eta-Ni2Ti4O
functional: rev-vdW-DF2
volume per atom: 12.7 Å3/atom
experiment: volume 12.98 Å³/atom (diffraction)

PtCu3 (Pm-3m)
functional: B3LYP
volume per atom: 13.5 Å3/atom

spinel cadmium indate (Fd-3m, No. 227)
functional: PBE0
volume per atom: 13.9 Å3/atom
experiment: volume 13.75 Å³/atom (diffraction)

hauerite (manganese disulfide) (Pa-3, No. 205)
functional: GGA-PBEsol
volume per atom: 13.4 Å3/atom
experiment: volume 18.76 Å³/atom (diffraction)

YbAs (Fm-3m)
functional: B3LYP
volume per atom: 26.5 Å3/atom
experiment: volume 23.12 Å³/atom (diffraction)

B2 YRh (Pm-3m)
functional: r²SCAN+D4
volume per atom: 19.7 Å3/atom
experiment: volume 19.77 Å³/atom (diffraction)

argyrodite-type Ag8SiS6 (Pna2_1, No. 33)
functional: SCAN
remark: it relaxed far from the starting structure
volume per atom: 19.7 Å3/atom
experiment: volume 19.59 Å³/atom (diffraction)

orthorhombic calcium bromide
functional: MS2
volume per atom: 33.1 Å3/atom
experiment: volume 32.74 Å³/atom (diffraction)

Rb2TeI6 (rubidium hexaiodotellurate) (Fm-3m, No. 225)
functional: r²SCAN+D3
volume per atom: 43.7 Å3/atom

Au2V (Cmcm, No. 63)
functional: OFR2
volume per atom: 16.2 Å3/atom
experiment: volume 15.93 Å³/atom (diffraction)

ZrCuRbS3 (Cmcm, No. 63)
functional: PBE0
volume per atom: 22.8 Å3/atom

LaB6 (lanthanum hexaboride) (Pm-3m, No. 221)
functional: r²SCAN0
volume per atom: 10.1 Å3/atom
experiment: volume 10.26 Å³/atom (diffraction)

AuLa (Pnma, No. 62)
functional: rev-vdW-DF2
volume per atom: 27.2 Å3/atom

B1 silver fluoride
functional: r²SCAN-L
volume per atom: 15.1 Å3/atom
experiment: volume 14.89 Å³/atom (diffraction)

CsCl-type TmAu (Pm-3m)
functional: vdW-DF3-opt2
volume per atom: 21.7 Å3/atom
experiment: volume 21.80 Å³/atom (diffraction)

Os2KO6 (Fd-3m, No. 227)
functional: PBE+D3
volume per atom: 14.5 Å3/atom
experiment: volume 14.25 Å³/atom (diffraction)